{"formula": "CaHfO3", "sg": "R-3", "xc": "PBEsol+U", "cell volume per atom [Å³/atom]": 13.3}
{"formula": "CdNiCoMn", "sg": "F-43m, #216", "xc": "hybrid DFT (HSE06)", "cell volume per atom [Å³/atom]": 14.6}
{"formula": "Cs2Li2SeTe", "sg": "P4mm", "xc": "PBEsol+D3(BJ)", "cell volume per atom [Å³/atom]": 28.6}
{"formula": "AuBa", "sg": "P6_3/mmc, #194", "xc": "DFT (PBEsol)", "cell volume per atom [Å³/atom]": 33.3, "experimental value": "AuBa (Pnma): volume = 32.83 Å³/atom (diffraction)"}
{"formula": "Zn4HgCdS6", "sg": "P3m1, #156", "xc": "PET-OMat-S (machine-learned potential)", "cell volume per atom [Å³/atom]": 22.2}
{"formula": "VTi3Si4", "sg": "Pmmm, #47", "xc": "r2SCAN+D3(BJ)", "cell volume per atom [Å³/atom]": 13.7}
{"formula": "Sc3Pd2Au", "sg": "P4/mmm", "xc": "MACE-MPA-0 (machine-learned potential)", "cell volume per atom [Å³/atom]": 18.7}
{"formula": "ScPdCuZn", "sg": "F-43m", "xc": "hybrid DFT (HSE06)", "cell volume per atom [Å³/atom]": 15.6}
{"formula": "V3NbPt4", "sg": "I4/mmm, #139", "xc": "DFT (r2SCAN)", "cell volume per atom [Å³/atom]": 14.6}
{"formula": "half-Heusler CdLiSb", "xc": "MS0", "cell volume per atom [Å³/atom]": 24.2}
{"formula": "rutile TiO2", "sg": "P42/mnm", "xc": "CHGNet 0.3.0 (machine-learned potential)", "cell volume per atom [Å³/atom]": 10.7, "experimental value": "volume = 10.39 Å³/atom (diffraction)"}
{"formula": "Ta2Se", "sg": "P4/nmm, #129", "case": "uniaxially strained by +2.4% along [100]", "xc": "HSE06+D3(BJ)", "cell volume per atom [Å³/atom]": 17.3, "experimental value": "unstrained Ta2Se (P4/nmm): volume = 18.67 Å³/atom (diffraction)"}